DFT results

Calculations on Mo1 Re1 S2 Te2 [Imm2] (+2% biaxial strain parallel to (010), zero out-of-plane strain) with DFT-PBEsol yield a strain energy per atom of 8.615 meV per atom and a half-trace of the in-plane stress tensor (compression negative) of 3.107 GPa. With DFT-PBEsol, we obtain for Br1 Pb2 Sb1 [P3m1] (remark: without LO-TO splitting) a highest Γ-point phonon frequency of 119 cm⁻¹. With HSE06@PBE, we obtain for SnGe4Si7 [Cm] (+2.25% uniaxial strain along [010]) a theoretical direct band gap of 0.945 eV. Calculations on Cd5 Mg1 S3 Se3 [P3m1] with MACE-MPA-0 (machine-learned potential) yield a compression modulus of 45 GPa. With vdW-DF-cx, we obtain for ScInGeS [P3m1] (remark: without LO-TO splitting) a highest Γ-point phonon frequency of 277 cm⁻¹. With DFT-r2SCAN, we obtain for Ba2 Nb1 O6 Sc1 [P4/mmm] (uniaxial [110] strain of +2%) (remark: doubtful) a CBM effective mass of 0.48 m_0. With DFT (LDA), we obtain for Hf1 Nb1 O6 Pb2 [P4/mmm] (remark: doubtful: it includes the strain energy of another functional's geometry) a formation energy of -2.64 eV per atom. With SevenNet-l3i5+D3(BJ) (machine-learned potential), we obtain for ordered In0.25Ga0.75Te [P3m1] (uniaxial [1-100] strain of +0.5%) a strain energy per atom of 0.105 meV per atom and a uniaxial stress (+ tensile, − compressive) of 0.217 GPa. With DFT-PBEsol, we obtain for ordered YGa0.5In0.5N2 [I-4m2] a V/N of 13.0 Å³ per atom. With DFT-r2SCAN, we obtain for B1 strontium selenide a V/N of 30.9 Å³ per atom. Experiment gives SrSe (Fm-3m) a volume of 30.23 Å³/atom (diffraction). Calculations on Mo5 N6 Ti1 [C2/m] with PET-OMAD-S (machine-learned potential) yield a G_VRH of 202.6 GPa, a Young's modulus E in the Hill approximation of 504.7 GPa, a polycrystalline Poisson's ratio ν (Hill average) of 0.246, a polycrystalline longitudinal sound velocity of 8.309 km/s, a transverse wave speed c_T in a polycrystalline solid of 4.825 km/s and a Debye temperature from elastic constants of 746.7 K. Calculations on orthorhombic perovskite MgTiO3 [Pnma] with rigid-ion Morse (force field) yield a ΔE relative to I4/mcm of -121.7 meV per atom.